Crystal, Symmetry, System, Functional, Average volume per atom [Å³ per atom], experiment
cubic Pd2AuHg intermetallic, Fm-3m, -, LDA, 16.0, -
alpha-germanium(II) selenide, Pnma, -, LDA, 21.6, volume 22.57 Å³/atom (diffraction)
rhombohedral TaWMoN3 (tantalum tungsten molybdenum nitride), R3, +1.5% isotropic strain within the (0001) plane, PBE, 10.7, -
MnAu2, I4/mmm, -, PET-OMat-S (machine-learned potential), 16.9, -